Formula & Space group & System & Method & Average volume per atom [Å³/atom] & measured \\
\hline
CsNaSn2F6 & P63mc & - & r2SCAN meta-GGA & 24.0 & - \\
K$_2$LiNaO$_4$ & #5 & - & r2SCAN meta-GGA & 14.2 & - \\
Mo$_2$O$_{11}$Ta$_2$ & #166 & - & r2SCAN+D4 & 15.4 & - \\
B$_2$OsTa$_2$ & #127 & - & DFT (PBE) & 12.0 & - \\
Mn2TlSbTe & P3m1 & - & r2SCAN meta-GGA & 29.9 & - \\
BeH$_6$Sr$_2$ & #225 & - & r2SCANh & 10.6 & - \\
Ni2F5 & P-1 & - & r2SCAN+U & 13.6 & - \\
InN$_2$Y & #166 & - & r2SCAN meta-GGA & 13.6 & - \\
wadeite (K$_2$O$_9$Si$_3$Zr) & - & - & r2SCAN meta-GGA & 14.2 & volume = 13.95 Å³/atom (diffraction) \\
CrKLaO$_6$Os & #216 & - & r2SCAN meta-GGA & 11.8 & - \\
Y3Bi5Se12 & Pm & - & r2SCAN meta-GGA & 30.2 & - \\
CaFeN2 & Pna21 & - & r2SCAN meta-GGA & 13.4 & - \\
Ca$_4$Fe$_4$O$_{11}$ & #6 & - & r2SCAN meta-GGA & 11.4 & - \\
InAlCl₄ & P2₁/c & - & r2SCAN+rVV10 & 28.2 & InAlCl4 (Pnma): volume = 29.78 Å³/atom (298 K, diffraction) \\
Na3Ra2BaP3 & P63/mcm & - & r2SCAN+rVV10 & 29.5 & - \\
Br$_2$CoO$_2$Sr$_2$ & #139 & - & r2SCAN meta-GGA & 20.0 & - \\
Al$_3$Ni$_2$PtY$_3$ & #189 & - & r2SCAN meta-GGA & 18.7 & - \\
NiTi3Te6 & P-31c & no spin & r2SCAN meta-GGA & 24.2 & - \\
CdLi$_2$S$_4$Si & #121 & - & HSEsol & 20.0 & - \\
Br$_6$Cs$_2$GaSn & #160 & - & r2SCAN+rVV10 & 35.4 & - \\
BaHgO$_2$ & #194 & - & r2SCAN+rVV10 & 23.4 & BaHgO2 (P6322): volume = 20.59 Å³/atom (diffraction) \\
Cu$_2$Mn$_2$OTe$_2$ & #139 & - & r2SCAN meta-GGA & 18.3 & - \\
AuF$_6$V & #10 & - & r2SCAN+U & 16.4 & - \\
Mn$_2$O$_8$V$_3$ & #148 & - & r2SCAN+U & 11.5 & - \\
BiCaNa & #129 & - & r2SCAN+rVV10 & 30.3 & - \\
Sr2Eu2Sb2O & I4/mmm & - & r2SCAN+rVV10 & 29.1 & - \\
Cl$_2$F$_5$LaPb$_2$ & #44 & - & r2SCANh & 17.3 & - \\
Li$_2$NiO$_6$Te & #43 & - & r2SCAN+U & 10.3 & - \\
GaGeLuNi & #63 & without spin polarization & r2SCAN meta-GGA & 17.0 & - \\
ZrTa6Nb2S & P4/nmm & no spin & DFT (PBE) & 18.5 & - \\
MnNa$_2$O$_4$ & #227 & - & r2SCAN+U & 12.2 & - \\
Fe4Cu2Be9Si3 & C2 & - & r2SCAN meta-GGA & 9.4 & - \\